At the LDA level, K3Cl2Br [P-6m2] (P-6m2-type order, 25% pairs of dissimilar atoms) (remark: doubtful: it includes the strain energy of another functional's geometry) shows a formation energy of -2.2 eV/atom. At the PET-OMAD-S+D3(BJ) (machine-learned potential) level, ordered Bi2S0.5Se0.5Te2 [C2/m] (pressure: 4 GPa) shows a volume of 27 Å³/atom. At the LDA level, Ge2BiSbSe5 [R3m] shows a lowest optical phonon at the zone centre (negative if imaginary) of 30.39 cm⁻¹. According to GFN1-xTB (tight binding), dhcp Pd has a lowest optical phonon at the zone centre (negative if imaginary) of 39.95 cm⁻¹. According to PBEsol, K6ZnS4 [P63mc] (+0.75% uniaxial strain along [11-20]) has an energy relative to the unstrained cell of 0.143 meV/atom and a uniaxial stress, positive in tension of 0.253 GPa. At the PBE level, gallium aluminum phosphide (Ga2AlP3) [Cmc21] (Cmc21-type order, 56% pairs of dissimilar atoms) shows a formation energy of -0.5 eV/atom. According to PBEsol, Al3As2Sb [I-4m2] has a formation energy of -0.3 eV/atom. According to PBEsol+D3, trigonal Te [P3221] (+1.6% uniaxial strain along [11-20]) has an energy relative to the unstrained cell of 1.081 meV/atom and a uniaxial stress, positive in tension of 0.592 GPa. According to rev-vdW-DF2, Sn2NF [Pmn21] has a longest distance from F to its first shell of neighbours of 2.309 Å. According to HSE06, rubidium palladium telluride (Rb2Pd3Te4) [Fddd] has a calculated smallest direct gap of 1.180 eV. According to PBE, ordered Si3.5Ge1.5C2 [Imm2] (+3% equibiaxial strain in (001)) has a density of states within about 0.4 eV of the Fermi level of 0.132 states/eV per atom. At the PET-OMat-S (machine-learned potential) level, WP [P-6m2] shows an elastic constant C44 of 170.5 GPa, a Poisson's ratio (Hill average) of 0.241, a longitudinal speed of sound in a polycrystal of 5.907 km/s, a transverse speed of sound in a polycrystal of 3.451 km/s and an elastic Debye temperature of 466.2 K. Measurements on WP (Pnma) find a Debye temperature of 472 K (single crystal, calorimetric, low-temperature specific heat). According to PBEsol, Ge3N4 [P31c] has a formation energy of -0.2 eV/atom. When Ge3N4 (phase not stated) is measured, the formation enthalpy is -15.1 kcal/mol (298 K). According to PBE, Ru3Cu3Al2 intermetallic [R-3m] (remark: doubtful: it includes the strain energy of another functional's geometry) has a formation energy of -0.1 eV/atom. According to GLLB-SC, a freestanding sheet of Sc2Se2Te (+0.75% in-plane biaxial strain) has a mean electron effective mass of 0.57 m_e. At the PBE level, ordered Hf0.5Zr0.5O2 [Cmmm] shows a static dielectric constant of 34. Experiment gives Hf0.5Zr0.5O2 (alloy, mixed orthorhombic/tetragonal) a static permittivity of 36 (298 K, 10 nm ALD film, oxygen-rich (10 s ozone dose), 1 kHz, zero bias, small-signal capacitance).